## orthorhombic Pd2VW (Cmmm)
DFT-PBEsol results
density of states within about 0.2 eV of the Fermi level: 0.884 states/eV per atom
mean Fermi velocity: 3.585 10⁵ m/s
shear modulus (Hill average): 114.2 GPa
Young's modulus (Hill average): 297.8 GPa
Drude plasma energy (mean over directions): 5.591 eV
resistivity times mean free path, ρλ (mean over directions): 8.025 10⁻¹⁶ Ω m²

## monoclinic Ag2AsBiO6 (C2)
DFT (LDA) results
volume: 13.2 Å³/atom

## trigonal C6Hf2Ta3V (P-3m1)
DFT-PBEsol results
bulk modulus: 305 GPa

## trigonal Ba2BrH3 (P-3m1)
PET-MAD-S 1.6 (machine-learned potential) results
volume: 21.7 Å³/atom
measured: volume = 21.56 Å³/atom (diffraction)

## tetragonal CaCo2Si2 (I4/mmm)
PBEsol+SOC results
density of states within about 0.2 eV of the Fermi level: 0.437 states/eV per atom

## tetragonal ordered In0.5Al0.5Zn (P4/mmm), fixed InAlSn2 cell
DFT-r2SCAN results
resistivity times mean free path, ρλ (in the basal plane): 6.873 10⁻¹⁶ Ω m²
resistivity times mean free path, ρλ (along c): 9.691 10⁻¹⁶ Ω m²

## hexagonal Sc2Te (P63/mmc)
r²SCAN+rVV10 results
formation energy: -0.73 eV/atom

## cubic Cl2Hg3Te2 (I213)
PBEsol+D3 results
formation energy: -0.62 eV/atom

## orthorhombic H5KNa2Zn (Immm), -1% equibiaxial strain in (001)
DFT-r2SCAN results
remark: without LO-TO splitting
highest zone-center phonon: 1320 cm-1

## tetragonal AsBaCu2P (I4mm), fixed BaRh2AsP cell
DFT-r2SCAN results
resistivity from phonons at 300 K (in the basal plane): 24.31 μΩ cm
resistivity from phonons at 300 K (along c): 51.69 μΩ cm
electron-phonon coupling constant λ: 0.469
electrons' mean free path at 300 K: 5.497 nm

## orthorhombic Mg3MoN4 (Pmn21)
PBEsol+DMFT results
calculated band gap: 3.62 eV

## ScPdCuGe2 (I-4m2)
DFT-r2SCAN results
remark: without LO-TO splitting
highest zone-center phonon: 302 cm-1

## hexagonal C2InNb4Si (P-6m2), fixed Nb4InGaC2 cell
DFT-r2SCAN results
density of states within about 0.2 eV of the Fermi level: 0.447 states/eV per atom

## B20 CoSi, +1.2% strain applied along the [110] axis
DFT-PBEsol results
volume: 10.6 Å³/atom

## rhombohedral AgLaZn2 (R3m)
DFT-r2SCAN results
resistivity from phonons at 300 K (in the basal plane): 51.54 μΩ cm
resistivity from phonons at 300 K (along c): 224.3 μΩ cm
electron-phonon coupling constant λ: 1.249
electrons' mean free path at 300 K: 2.518 nm

## monoclinic AuCuK2S2 (C2/m), fixed K2AuCuSe2 cell
DFT-r2SCAN results
static dielectric constant: 10.7

## orthorhombic C3GeSi4 (Pmm2), external pressure of 3 GPa
DFT-PBEsol results
volume: 12.0 Å³/atom

## monoclinic AtBrHf2N2 (C2/c)
rVV10 results
volume: 24.0 Å³/atom

## hexagonal Al6CoZn2 (P-62m)
DFT-PBEsol results
lowest optical phonon at the zone centre (negative if imaginary): 84.02 cm⁻¹

## GeCdSn2SbAs3 (Cm)
MS1 results
remark: doubtful: it includes the strain energy of another functional's geometry
formation energy: 0.05 eV/atom

## monoclinic In3N2PSc6 (C2/m)
SOGGA11 results
density of states within about 0.4 eV of the Fermi level: 0.490 states/eV per atom
energy of mixing from Sc2InN and Sc2InP in the R-3m structure: 39.47 meV/atom

## hexagonal CoGeTi (P-62m), +1.2% equibiaxial strain in (0001)
PBEsol+DMFT results
calculated band gap: 0.00 eV

## monoclinic ordered Ta0.25Nb0.75NO (Cm)
MACE-MPA-0 (machine-learned potential) results
remark: without LO-TO splitting
highest zone-center phonon: 881 cm-1

## CdZn7Se2Te6 (Pmm2), -1.6% biaxial strain in the (010) plane
DFT-r2SCAN results
energy relative to the unstrained cell: 4.358 meV/atom
mean in-plane stress, positive in tension: -1.583 GPa

## tetragonal AuPd2Zn3 (P4/mmm), external pressure of 10 GPa
DFT-PBEsol results
density of states within about 0.2 eV of the Fermi level: 0.257 states/eV per atom

## Ca2In4SO7 (R3m)
DFT-PBEsol results
static dielectric constant: 12.1

## cubic ordered Mg0.25Cd0.75S (P-43m), under biaxial strain of -2.4% in the (001) plane, other dimensions fixed
DFT-r2SCAN results
lowest optical phonon at the zone centre (negative if imaginary): 46.57 cm⁻¹

## β-Lu2O7Si2, -3% equibiaxial strain in (100)
DFT-PBEsol results
remark: without LO-TO splitting
highest zone-center phonon: 1064 cm-1

## trigonal F6Tl2Zr (P-3m1), +1% equibiaxial strain in (0001)
vdW-DF2 results
energy relative to the unstrained cell: 0.520 meV/atom
mean in-plane stress, positive in tension: 0.591 GPa

## tetragonal ordered In0.8Al0.2As (I-4m2)
LAK results
electron effective mass: 0.06 m_e

## Ba2Ga4TeSe7 (Pm)
BEEF-vdW results
hole mass (harmonic mean over directions): 0.804 m_e
energy of mixing from BaGa2Te4 and BaGa2Se4 in the Cccm structure: 6.733 meV/atom

## trigonal AsGa2N (P3m1)
SevenNet-0 (machine-learned potential) results
volume: 17.8 Å³/atom